Sn2Si6C7Ge (space group P3m1), +1.6% biaxial strain in the (0001) plane / DFT (PBE) / volume 13 A^3/atom
ordered In0.5Al0.5Sb (space group P-4m2), uniaxial strain ∥ [100]: +0.5% / DFT (PBE) / volume 33 A^3/atom
molybdenum cobalt nickel silicide (MoCoNiSi6) (space group I4mm), at 6 GPa / SevenNet-0 (machine-learned potential) / volume 13 A^3/atom
SnGe3O8 (space group Immm), +1.2% uniaxial strain along [010] / DFT (PBEsol) / volume 10 A^3/atom
HfW2O6 (space group C2) / DFT (PBE) / volume 14 A^3/atom
VNbO4 (space group Cmmm), +2% uniaxial strain along [010] / PET-OMat-S (machine-learned potential) / volume 12 A^3/atom
NbGaBi intermetallic (space group Cc) / DFT (PBE) / volume 22 A^3/atom
CuAl3 intermetallic (space group C2/m) / r²SCAN+D4 / volume 14 A^3/atom
cubic BAs (space group F-43m) / PBE+D3 / volume 14 A^3/atom; vs expt.: volume 13.63 Å³/atom (diffraction)
TaSbMo2O11 (space group R3m) / PET-OMat-S+D3(BJ) (machine-learned potential) / volume 16 A^3/atom
palladium ruthenium silicide (PdRu3Si4) (space group Amm2) / DFT (PBEsol) / volume 13 A^3/atom
copper cadmium sulfide (CuCdS2) (space group P-4m2), at 4 GPa / DFT (PBE) / volume 20 A^3/atom
PtFe intermetallic (space group R-3m) / DFT (PBE) / volume 14 A^3/atom; vs expt.: PtFe (P4/mmm): volume 13.80 Å³/atom (diffraction)
gamma-germanium nitride / MACE-MPA-0 (machine-learned potential) / volume 10 A^3/atom
B1 lutetium monosulfide, -3% biaxial strain parallel to (110) / rSCAN / volume 19 A^3/atom; vs expt.: unstrained LuS (Fm-3m): volume 18.85 Å³/atom (diffraction)
Tb3Mn8Sn4 intermetallic (space group P6_3mc) / DFT (PBE) / volume 18 A^3/atom
ordered NbW0.5Mo0.5O4 (space group Cmm2) / DFT (PBE) / volume 12 A^3/atom
HfTi2GeO8 (space group P2/m) / DFT (PBE) / volume 11 A^3/atom
alpha-iron disilicide, uniaxial strain ∥ [100]: +0.75% / LAK / volume 12 A^3/atom; vs expt.: unstrained FeSi2 (P4/mmm): volume 12.88 Å³/atom (diffraction)
WMo (space group Imma) / PET-MAD-S 1.6 (machine-learned potential) / volume 16 A^3/atom
TaW2 intermetallic (space group Fmmm) / PET-MAD-S 1.6 (machine-learned potential) / volume 17 A^3/atom
MgAs2O6 (space group P42/mnm) / MACE-MPA-0 (machine-learned potential) / volume 10 A^3/atom
lanthanum antimonide (La2Sb) (space group I4/mmm), +1.6% biaxial strain parallel to (001) / PET-OMAD-S (machine-learned potential) / volume 32 A^3/atom; vs expt.: unstrained La2Sb (I4/mmm): volume 32.32 Å³/atom (diffraction)
TaMo intermetallic (space group Pm-3m), +0.5% biaxial strain parallel to (111) / EAM (force field) / volume 17 A^3/atom
copper cobalt gallium oxide (CuCo2GaO4) (space group C2/m) / PET-MAD-S 1.6 (machine-learned potential) / volume 10 A^3/atom
hafnium oxide (space group Pbcn) / DFT (PBEsol) / volume 12 A^3/atom; vs expt.: HfO2 (P21/c): volume 11.53 Å³/atom (diffraction)
ZrV5CN5 (space group P3m1), +2% biaxial strain parallel to (0001) / DFT (PBEsol) / volume 9 A^3/atom
hcp titanium / PET-MAD-S 1.6 (machine-learned potential) / volume 17 A^3/atom; vs expt.: volume 17.66 Å³/atom (diffraction)
RuB4 (space group Pnnm), at 4 GPa / MACE-MPA-0 (machine-learned potential) / volume 8 A^3/atom
ordered Ge0.5Si2Sn0.5C2 (space group Imm2), +2% biaxial strain parallel to (001) / DFT (PBE) / volume 13 A^3/atom
zirconium chromium silicide (ZrCr4Si2) (space group P4_2/mnm) / DFT (PBE) / volume 14 A^3/atom
titanium molybdenum nitride (Ti4MoN5) (space group R-3m) / GFN1-xTB (tight binding) / volume 10 A^3/atom